Within PBEsol, Sc4InN5 [I4/mmm] (+2% uniaxial strain along [110]) is found to have a lattice constant a of 3.210 Å, a unit-cell parameter c of 22.55 Å, a density ρ of 5.213 g cm⁻³, an avg. NN distance rNN of 2.213 Å, a shortest bond length from Sc to its first coordination sphere of 2.188 Å and a maximum first-shell bond length around scandium of 2.298 Å.
ordered Mg₀.₄Cd₀.₂Zn₀.₄Te [Imm2] ((010)-plane biaxial strain: -0.75%) was studied in r²SCAN, where its lattice constant a equals 4.435 Å, its lattice constant b equals 4.500 Å, its unit-cell parameter c equals 31.68 Å, its density ρ equals 4.883 g cm⁻³, its avg. NN distance rNN equals 2.723 Å and its shortest bond length from Te to its first coordination sphere equals 2.659 Å.
CrOsO6 [P4/mbm] (-0.5% biaxial strain in the (001) plane) was studied in r²SCAN, where its lattice constant a equals 5.065 Å, its unit-cell parameter c equals 7.340 Å, its density ρ equals 5.964 g cm⁻³, its avg. NN distance rNN equals 1.827 Å, its shortest bond length from O to its first coordination sphere equals 1.813 Å and its maximum first-shell bond length around oxygen equals 1.864 Å.
Within PBE, hexagonal BaTiS₃ [P6₃/mmc] (uniaxial strain ε = -1% along [1-100]) is found to have a lattice constant a of 6.764 Å, a unit-cell parameter c of 5.850 Å, a density ρ of 4.003 g cm⁻³, an avg. NN distance rNN of 2.622 Å, a shortest bond length from S to its first coordination sphere of 2.431 Å and a maximum first-shell bond length around sulfur of 2.436 Å. Experiment gives unstrained BaTiS3 (P63/mmc) a = 6.756, c = 5.798 Å (diffraction).
Ta2AsP [Imm2] (-2% biaxial strain in the (001) plane) was studied in r²SCAN, where its lattice constant a equals 3.298 Å, its lattice constant b equals 3.334 Å, its unit-cell parameter c equals 11.81 Å, its density ρ equals 11.97 g cm⁻³, its avg. NN distance rNN equals 2.532 Å and its shortest bond length from P to its first coordination sphere equals 2.514 Å.
IrPtSi2 [P21/m] (-1.5% biaxial strain in the (001) plane) was studied in PBE, where its lattice constant a equals 5.391 Å, its lattice constant b equals 3.526 Å, its unit-cell parameter c equals 6.174 Å, its density ρ equals 12.55 g cm⁻³, its avg. NN distance rNN equals 2.417 Å and its shortest bond length from Ir to its first coordination sphere equals 2.403 Å.
Mg2ScPO2 [I4/mmm] was studied in PBEsol, where its lattice constant a equals 3.841 Å, its unit-cell parameter c equals 10.91 Å, its density ρ equals 3.229 g cm⁻³ and its avg. NN distance rNN equals 2.149 Å.
La2Y2Lu2O9 [P3m1] (+2.4% uniaxial strain along [0001]) was studied in r²SCAN, where its lattice constant a equals 3.704 Å, its unit-cell parameter c equals 18.14 Å, its density ρ equals 7.317 g cm⁻³, its avg. NN distance rNN equals 2.303 Å, its shortest bond length from La to its first coordination sphere equals 2.268 Å and its maximum first-shell bond length around lanthanum equals 2.718 Å.
A sheet of ScFeCl6 was studied in PBEsol, where its lattice constant a equals 6.192 Å, its avg. NN distance rNN equals 2.389 Å, its distance between the outermost atomic planes equals 2.777 Å, its shortest bond length from Fe to its first coordination sphere equals 2.377 Å and its maximum first-shell bond length around iron equals 2.377 Å.
Within PBEsol, ordered Ga₀.₇₅Al₀.₂₅Sb₀.₂₅P₀.₂₅As₀.₅ [Pm] ((001)-plane biaxial strain: -1.5%) is found to have a lattice constant a of 5.622 Å, a lattice constant b of 3.988 Å, a unit-cell parameter c of 8.179 Å, a density ρ of 4.878 g cm⁻³, an avg. NN distance rNN of 2.421 Å and a shortest bond length from Al to its first coordination sphere of 2.387 Å.
ZrTaSnS₆ [P3m1] (4 GPa) was studied in PBE+D3(BJ), where its lattice constant a equals 3.487 Å, its unit-cell parameter c equals 16.44 Å, its density ρ equals 5.595 g cm⁻³, its avg. NN distance rNN equals 2.510 Å and its average distance from the Zr site to its 6 nearest neighbors equals 2.521 Å.
Ru [Fm-3m] was studied in PBE, where its lattice constant a equals 3.811 Å, its density ρ equals 12.13 g cm⁻³ and its avg. NN distance rNN equals 2.695 Å. As measured, Ru (hcp, P63/mmc) has a density of 12.37 g/cm³.
LiRh₂As [Fm-3m] was studied in PBEsol, where its lattice constant a equals 5.857 Å, its density ρ equals 9.508 g cm⁻³, its avg. NN distance rNN equals 2.536 Å, its shortest bond length from As to its first coordination sphere equals 2.536 Å and its maximum first-shell bond length around arsenic equals 2.536 Å.
ordered SnS₀.₅Se₁.₅ [P3m1] ((0001)-plane biaxial strain: -1.5%) was studied in PBE+D3(BJ), where its lattice constant a equals 3.741 Å, its unit-cell parameter c equals 12.09 Å, its density ρ equals 5.740 g cm⁻³, its avg. NN distance rNN equals 2.671 Å, its shortest bond length from S to its first coordination sphere equals 2.610 Å and its maximum first-shell bond length around sulfur equals 2.610 Å.
LaAlTe3 [P3m1] was studied in PBE+D3(BJ), where its lattice constant a equals 4.375 Å, its unit-cell parameter c equals 10.48 Å, its density ρ equals 5.246 g cm⁻³ and its avg. NN distance rNN equals 2.814 Å.
Within PBE, ordered Ta₀.₂₅Nb₀.₇₅P [Pmm2] is found to have a lattice constant a of 3.338 Å, a lattice constant b of 3.345 Å, a unit-cell parameter c of 11.43 Å, a density ρ of 7.591 g cm⁻³ and an avg. NN distance rNN of 2.539 Å.